Sr$_{6}$BiSb$_{2}$P [P2$_{1}$/c]
functional: r2SCAN+rVV10
volume: 39.0 Å^3/atom

Mg$_{4}$Ag$_{5}$Ga$_{2}$ intermetallic [P2/m]
functional: r2SCAN meta-GGA
volume: 18.2 Å^3/atom

Rb3Na2InF9 [P-3m1]
functional: r2SCAN meta-GGA
volume: 16.4 Å^3/atom

C$_{6}$H$_{20}$I$_{4}$N$_{2}$O$_{2}$Pb [P2$_{1}$/c]
functional: r2SCAN+rVV10
volume: 12.5 Å^3/atom
observed: volume 12.84 Å³/atom (173 K, diffraction)

Mn$_{12}$SiP$_{3}$ [P1]
functional: r2SCAN meta-GGA
volume: 13.2 Å^3/atom

MoGaGe (molybdenum gallium germanide) [P3$_{2}$12]
functional: r2SCAN meta-GGA
volume: 15.0 Å^3/atom

Y$_{2}$MgRhO$_{6}$ (yttrium magnesium rhodium oxide) [R3]
functional: r2SCAN meta-GGA
volume: 11.8 Å^3/atom

Pd$_{2}$CuSn$_{4}$ intermetallic [R$\bar{3}$m]
functional: r2SCAN meta-GGA
volume: 20.8 Å^3/atom

LaPt3P [I4mm]
functional: r2SCAN meta-GGA
volume: 18.3 Å^3/atom

Sc2TiCo2 [Immm]
functional: r2SCAN meta-GGA
volume: 16.4 Å^3/atom

BaMg$_{2}$Zn$_{6}$ intermetallic [Immm]
functional: r2SCAN meta-GGA
volume: 21.4 Å^3/atom

KMgAsI$_{6}$ [P312]
functional: r2SCAN+rVV10
volume: 39.7 Å^3/atom

CoMnPa2O8 [I-4]
functional: r2SCAN+U
volume: 12.2 Å^3/atom

La$_{2}$CoCrO$_{6}$ (lanthanum cobalt chromium oxide) [P2$_{1}$/c]
functional: r2SCAN+U
volume: 11.5 Å^3/atom

Li3Ag2Ge3 [Pn-3m]
functional: r2SCAN meta-GGA
volume: 16.2 Å^3/atom
observed: Li3Ag2Ge3 (P42/nnm): volume 14.78 Å³/atom (diffraction)

K3PrNd2S6 [C2/m]
functional: r2SCAN+rVV10
volume: 27.6 Å^3/atom